According to HSEsol, Ni$_{2}$MnIn (Fm-3m) has an average volume per atom of 13.8 Å³ per atom. In experiments on it, the volume is 13.96 Å³/atom (diffraction).
At the rVV10 level, dicalcium germanide (Pnma) shows an average volume per atom of 28.0 Å³ per atom. Measurements on Ca2Ge (P63mc) find a volume of 31.39 Å³/atom (diffraction).